Computed values

[DFT-LDA] Mo2CSi (space group P-6m2), Nb_Mo defect, 1 in 18 (remark: doubtful: it includes the strain energy of another functional's geometry): substitution energy = -0.1 eV
[PBEsol+SOC] Y3Sc2Sb3 (space group P63/mcm) (remark: doubtful: it includes the strain energy of another functional's geometry): ΔEf = -1.0 eV/atom
[DFT (PBEsol)] Na2MnGeO4 (space group Pc): maximum atom-resolved spin moment = 4.026 Bohr magnetons
[DFT (PBEsol)] Ti2ZnN MAX phase, As_N defect, 1 in 8: substitution energy = 5.4 eV
[DFT-LDA] HfTi2Al4 intermetallic (space group I4/mmm), (101)-oriented surface, 12.4 Å film: workfunction = 4.6 eV
[rVV10] gray As, 2D slab, 4 layers: cleavage energy = 0.6 J m-2
[r2SCAN meta-GGA] Y4InSe3 (yttrium indium selenide) (space group I4/mmm), S_Se defect (site 2 of 2), 1 in 15: near-Fermi-level density of states (DOS, window half-width ≈ 0.4 eV) = 0.298 states/eV per atom
[MGGAC] MgMoO4 (magnesium molybdenum oxide) (space group C2/c): computed VBM–CBM gap = 3.8 eV [expt.: MgMoO4 (C2/m): band gap = 4.97 eV (single crystal, optical absorption edge)]
[DFT (PBEsol)] MgYAu4Zn2 intermetallic (space group R-3m), (11-20)-oriented surface, 11.2 Å film: workfunction = 4.2 eV
[HSE06 hybrid DFT] Hf2C (hafnium carbide) (space group R-3m) (remark: doubtful: it includes the strain energy of another functional's geometry): ΔEf = -0.8 eV/atom
[DFT (PBEsol)] ScW intermetallic (space group P4/nmm), (100)-oriented surface, 11.2 Å film: workfunction = 3.6 eV
[DFT (PBEsol)] Hg3S2Se(010) (space group Cc), 6.3 Å film: ionization energy = 5.4 eV
[rev-vdW-DF2] PtSSe (space group Cm), 2D slab, 2 layers (remark: doubtful): ionization energy = 5.6 eV
[DFT (PBEsol)] HfFeIn5 intermetallic (space group Pmmm): near-Fermi-level density of states (DOS, window half-width ≈ 0.4 eV) = 0.547 states/eV per atom, maximum atom-resolved spin moment = 1.405 Bohr magnetons
[r2SCAN meta-GGA] Ba3Sr3Bi2SbCl3 (space group Cm): atomic volume = 38 Å³/atom
[HLE17] NiAl5 intermetallic (space group P4/mmm), (110)-oriented surface, 7.9 Å film: workfunction = 5.2 eV
[SevenNet-l3i5 (machine-learned potential)] Sc2Nb2BiAs (scandium niobium bismuth arsenide) (space group Cmcm): atomic volume = 21 Å³/atom
[rMS-RPBEl] ZnPbF6 (zinc lead fluoride) (space group R-3), Ga_Zn defect, 1 in 4: computed largest spacing between adjacent energy levels near the Fermi level = 3.063 eV, computed energy separation between the highest filled and lowest empty states = 0.000 eV
[MS1] Pb8S3Se4Te (space group P4/mmm): computed largest spacing between adjacent energy levels near the Fermi level = 0.260 eV, computed energy separation between the highest filled and lowest empty states = 0.260 eV
[r2SCAN meta-GGA] CaCuSb (calcium copper antimonide) (space group P63/mmc) (remark: doubtful: the average over energy may be far from the value at the Fermi level itself, and can even change the other way): near-Fermi-level density of states (DOS, window half-width ≈ 0.4 eV) = 0.183 states/eV per atom
[vdW-DF2] Ti3Ni3GeSi2(10-10) (space group P-62m), 21.0 Å film (remark: doubtful: it includes the strain energy of another functional's geometry): γ_surf = 2.1 J m-2
[HSE06 hybrid DFT] Ti4SiBi2 (space group I4/mcm): near-Fermi-level density of states (DOS, window half-width ≈ 0.4 eV) = 0.710 states/eV per atom
[optB88-vdW] Zr2Pt2AlBi intermetallic (space group I-42d), (110)-oriented surface, 11.2 Å film: workfunction = 3.7 eV
[r2SCAN meta-GGA] BaAuZnIn intermetallic (space group R3m), neutral Zn_Au defect, 32-atom cell: mean outward relaxation of the nearest neighbours around the defect = -0.035 Å, largest displacement of a host atom = 0.142 Å
[TM] MgHg2ZnS4 (space group P3m1), Li substituting for Hg (site 2 of 2), 1 in 8 (remark: doubtful: the moment doesn't fit the electron count, so bands are partly filled on this k-mesh): computed largest spacing between adjacent energy levels near the Fermi level = 0.946 eV, computed energy separation between the highest filled and lowest empty states = 0.000 eV
[r²SCAN+SOC] YTi2Al4 intermetallic (space group I4/mmm), (100)-oriented surface, 10.3 Å film: near-Fermi-level density of states (DOS, window half-width ≈ 0.2 eV) = 0.989 states/eV per atom
[r²SCAN+D3(BJ)] CdAlCl4 (cadmium aluminum chloride) (space group P-1): atomic volume = 27 Å³/atom
[v2-sregTM] MgGa2Al2 intermetallic (space group I4/mmm) (remark: doubtful): near-Fermi-level density of states (DOS, window half-width ≈ 0.4 eV) = 0.281 states/eV per atom
[DFT-LDA] KBaSb (space group P63/mmc), (11-20) surface, 11.9 Å film: ionization energy = 2.8 eV
[DFT (PBEsol)] WMn4Al intermetallic (space group F-43m), Mo_Mn defect, 1 in 16: near-Fermi-level density of states (DOS, window half-width ≈ 0.4 eV) = 1.203 states/eV per atom, spin polarization near EF = 8.57 %, maximum atom-resolved spin moment = 0.620 Bohr magnetons
[MACE-MPA-0 (machine-learned potential)] HfRhAs (hafnium rhodium arsenide) (space group Pnma), neutral B_i defect, 24-atom cell, from the pure elements: formation energy = 2.0 eV
[r2SCAN meta-GGA] SrZrO3 (strontium zirconium oxide) (space group C2/c), (001)-oriented surface, 8.3 Å film: γ_surf = 1.0 J m-2